Computed values

We ran AM05+U+SOC on Au1 Sc2 Si2 Zn1 (No. 187) and found that its average DOS within approximately ±0.2 eV of the Fermi level is 0.548 states/eV per atom. When Al2 K1 Nb1 O6 (No. 146) is calculated with MACE-MPA-0 (machine-learned potential), the volume per atom is 11.0 A^3/atom. We ran r²SCAN+D3(BJ) on S1 Se3 Ta1 W1 (No. 156) and found that its volume per atom is 20.6 A^3/atom. We ran r²SCAN+D3(BJ)-ATM on delafossite ScCuO2 (No. 166) (ε = -2.4% along [1-100], all other strain components zero) and found that its calculated direct band gap is 2.429 eV. In experiments on unstrained ScCuO2 (3-layer polytype, R-3m), the optical gap is 3.88 eV (powder, UV-vis absorption spectra). We ran evGW0@PBEsol on zinc telluride (No. 164) and found that its calculated direct band gap is 1.840 eV. As measured, ZnTe (F-43m) has a band gap of 2.26 eV (298 K). When MgCdZnS3 (R3m) is calculated with evGW0@PBEsol, the calculated direct band gap is 2.988 eV. When SrAl2C2 (P-3m1) is calculated with PET-MAD-S 1.6 (machine-learned potential), the lowest optical phonon frequency at Γ (imaginary shown as negative) is 156.7 cm-1, the average κ_L at 300 K is 19.94 W/m-K, the lattice thermal conductivity perpendicular to the c axis at 300 K is 23.29 W/m-K, the κ_L along the c axis at 300 K is 13.23 W/m-K and the directionally averaged lattice thermal conductivity at 300 K without isotope scattering is 20.11 W/m-K. We ran PET-MAD-S 1.6 (machine-learned potential) on ordered Mg0.5Zn0.5S (No. 160) and found that its formation enthalpy is -1.33 eV atom⁻¹. We ran AM05 on VPd (Pmma) (+1.5% uniaxial strain along [100], other dimensions held) and found that its calculated E_g is 0.00 eV. We ran HSE06 hybrid DFT on Co1 Pt1 W1 (No. 44) (ε = +2% along [010], all other strain components zero) and found that its calculated E_g is 0.00 eV. We ran DFT (PBEsol) on Nb1 Pt1 Rh1 Zn1 (No. 22) (remark: doubtful: it relaxed to a cell whose proportions differ from the given one's by over 8%) and found that its average DOS within approximately ±0.4 eV of the Fermi level is 0.471 states/eV per atom. We ran DD-r²SCANH on Ca4 Se5 Sr2 Te1 (No. 5) (+1.12% [100]/[010] shear strain) and found that its calculated direct band gap is 4.039 eV. We ran HSE06 hybrid DFT on Hf2 Mo3 Pt1 (No. 166) (remark: without LO-TO splitting) and found that its highest phonon wavenumber at q = 0 (without LO–TO splitting) is 290 cm-1. We ran DFT-LDA on Al1 B4 Ti3 (No. 47) and found that its average DOS within approximately ±0.2 eV of the Fermi level is 0.397 states/eV per atom. We ran DFT-LDA on tantalum digermanide (No. 139) and found that its average DOS within approximately ±0.2 eV of the Fermi level is 0.271 states/eV per atom and its Fermi-surface average of v_F is 7.892 10⁵ m/s. When Ge1 Ir1 Sr2 (No. 38) is calculated with WC, the average DOS within approximately ±0.2 eV of the Fermi level is 0.570 states/eV per atom and the Fermi-surface average of v_F is 3.794 10⁵ m/s. We ran SevenNet-0 (machine-learned potential) on Ba1 Ge1 Ir1 (No. 129) (+1.5% (001) biaxial strain) and found that its volume per atom is 29.8 A^3/atom. When Mg1 Rb2 Sb2 Sr1 (No. 115) is calculated with HSE06 hybrid DFT, the calculated E_g is 1.58 eV. When TiHfNi (Fmmm) is calculated with HSE06 hybrid DFT, the average DOS within approximately ±0.2 eV of the Fermi level is 0.674 states/eV per atom. When niobium (No. 70) is calculated with DFT (PBEsol), the lowest optical phonon frequency at Γ (imaginary shown as negative) is 19.67 cm-1. When Pd1 Ru1 Si2 Y1 (No. 119) is calculated with optB88-vdW, the average DOS within approximately ±0.2 eV of the Fermi level is 0.484 states/eV per atom. We ran rSCAN on Y2CuAl (Fm-3m) and found that its average DOS within approximately ±0.2 eV of the Fermi level is 0.675 states/eV per atom and its Fermi-surface average of v_F is 3.115 10⁵ m/s. We ran HISS on Ag1 Ga1 Ni2 (No. 123) (remark: without LO-TO splitting) and found that its highest phonon wavenumber at q = 0 (without LO–TO splitting) is 261 cm-1. We ran r2SCAN meta-GGA on F6 Rb3 Sb1 (No. 146) (remark: doubtful: two programs disagree under PBEsol) and found that its lattice parameter c is 15.27 Å.